Within PET-OMAD-S (machine-learned potential), MoN6Ti4Zr (P3m1) (remark: without LO-TO splitting) is found to have a highest optical phonon frequency at Γ of 607 1/cm. Within DFT-PBEsol, A15 V3Sn (Pm-3n) (-1.5% uniaxial strain along [110]) is found to have a V/N of 14.7 A^3/atom. Experiment gives unstrained V3Sn (Pm-3n) a volume of 14.99 Å³/atom (diffraction). Within hybrid DFT (HSE06), Ni5SbTe2 (I4/mmm) (remark: doubtful: it includes the strain energy of another functional's geometry) is found to have an E_f of -0.25 eV atom⁻¹. Within DFT (r2SCAN), P2ZnZr6 (P-62m) is found to have a 300 K lattice-scattering resistivity in the basal plane of 94.53 μΩ·cm, a phonon-limited resistivity along the c axis at room temperature of 35.52 μΩ·cm, a λ of 0.410 and a 300 K electron mean free path of 3.664 nm. Within hybrid DFT (HSE06), YNbO4 (P2/c) is found to have a calculated lowest direct bandgap of 5.325 eV and a hole conductivity effective mass (directional harmonic mean) of 1.678 m_e. In experiments on YNbO4 (C2/c), the band gap is 4.4 eV (transmittance). Within DFT (r2SCAN), GeSi3 (P2/m) ((010) in-plane biaxial strain of -0.5%) is found to have a frequency of the lowest Γ-point optical mode (negative values denote imaginary frequencies) of 83.13 1/cm. BMo2P (P6_3/mmc) (in the Ta2BP lattice) was studied in DFT (r2SCAN), where its average distance from each atom to its closest neighbor equals 2.341 Å and its Mo-site bond length averaged over the 6 nearest neighbours equals 2.419 Å. Within TM, Al3Mg3RhSi2 (P-62m) is found to have a V/N of 16.6 A^3/atom. CuGa4Ir (I422) was studied in DFT-PBEsol, where its D(E) averaged from about 0.2 eV below to about 0.2 eV above E_F equals 0.430 states/eV per atom, its free-carrier plasma energy averaged over all directions equals 5.761 eV, its basal-plane Drude plasma energy ħω_p equals 6.046 eV, its Drude plasma frequency for light polarized along c equals 5.144 eV, its mean ρ_0 × λ over crystal directions equals 10.62 10⁻¹⁶ Ω m² and its in-plane ρλ product equals 9.634 10⁻¹⁶ Ω m². Within HISS, MgNiGa (I4mm) is found to have a V/N of 14.4 A^3/atom. Within hybrid DFT (HSE06), K2Li2O4Th (C2/m) (remark: doubtful) is found to have a hole conductivity effective mass (directional harmonic mean) of 4.223 m_e. Within DFT (r2SCAN), C3Si2W (Imm2) (under uniaxial strain of +1.5% in the [001] direction, other dimensions fixed) is found to have a frequency of the lowest Γ-point optical mode (negative values denote imaginary frequencies) of 181.8 1/cm. BrNaO6Pd (P312) was studied in DFT-PBEsol, where its frequency of the lowest Γ-point optical mode (negative values denote imaginary frequencies) equals 151.6 1/cm, its direction-averaged optical dielectric constant equals 5.773 and its directionally averaged long-wavelength refractive index equals 2.403. InN2Sc (C2/m) was studied in WC, where its conduction-band effective mass equals 0.43 m_e. BrI7Mo2O2 (P1) was studied in r²SCAN+rVV10 (remark: doubtful: this method may have relaxed the cell to another structure than the given one), where its K_0 equals 20 GPa. Within PET-MAD-S 1.6 (machine-learned potential), AsSbSiZn (Cc) is found to have a V/N of 24.4 A^3/atom. Mg2Cd3S5 (Imm2) (+2% biaxial strain in the (100) plane) was studied in DFT-PBEsol, where its E_strain equals 5.330 meV atom⁻¹ and its ⟨σ_∥⟩ (tension positive) equals 1.804 GPa. CaS5Sr4 (I4/mmm) was studied in DFT (r2SCAN), where its hole conductivity effective mass (directional harmonic mean) equals 0.567 m_e. Cd3Mg2STe4 (R3m) was studied in PET-OMAD-S+D3(BJ) (machine-learned potential), where its frequency of the lowest Γ-point optical mode (negative values denote imaginary frequencies) equals 18.94 1/cm, its lattice thermal conductivity at room temperature, averaged over x, y and z equals 2.339 W/m-K, its κ_L (⊥ c, 300 K) equals 2.669 W/m-K, its c-axis lattice thermal conductivity at room temperature equals 1.678 W/m-K and its directionally averaged lattice thermal conductivity at room temperature without isotope scattering equals 2.370 W/m-K. Cd5Hg3S8 (P3m1) ((0001) in-plane biaxial strain of -3%) was studied in hybrid DFT (HSE06), where its calculated band gap equals 1.18 eV. Within HSE12, BaNi2Si (Pmmn) is found to have a calculated band gap of 0.00 eV. hafnium triselenide (P2_1/m) was studied in HSE06+D3(BJ), where its calculated band gap equals 0.60 eV. Experiment gives it an optical gap of 1.02 eV (ZrSe3 type, diffuse reflectance spectroscopy). Within hybrid DFT (HSE06), LaY4Cd (P4/mmm) is found to have a V/N of 32.3 A^3/atom. diindium trisulfide (C2/m) was studied in RS-DDH, where its calculated band gap equals 1.87 eV. As measured, In2S3 (β, I41/amd) has a band gap of 2.0 eV (direct). Pd5Pt (P-6m2) was studied in DFT (r2SCAN), where its electron-phonon resistivity at 300 K equals 20.2 μΩ·cm. hafnium(IV) sulfide (Pbca) was studied in revM06, where its calculated lowest direct bandgap equals 3.674 eV. Ti2Se (P63/mmc) was studied in HISS, where its V/N equals 17.0 A^3/atom. In experiments on Ti2Se (Pnnm), the volume is 16.46 Å³/atom (diffraction). Pb2MgSSe2 (Imm2) (+1.5% uniaxial strain along [100], other dimensions held) was studied in hybrid DFT (HSE06), where its calculated lowest direct bandgap equals 1.706 eV. Al2C4TaTi5 (P-3m1) was studied in PBEsol+DMFT, where its max. long-lived d moment (PM state) equals 0.089 Bohr magnetons, its largest equal-time local magnetic moment of any d shell equals 1.542 Bohr magnetons and its m*/m_band equals 1.088. Pt2S8Se2Sn3 (P3m1) (uniaxially strained by -0.5% along [11-20]) was studied in HSE06+D3(BJ), where its calculated band gap equals 0.95 eV. Within DFT (LDA), Al3InN3P (P3m1) is found to have an E_f of -0.86 eV atom⁻¹. Al3As4N2Sb3 (P3m1) was studied in DFT (LDA) (remark: doubtful: it includes the strain energy of another functional's geometry), where its E_f equals 0.01 eV atom⁻¹.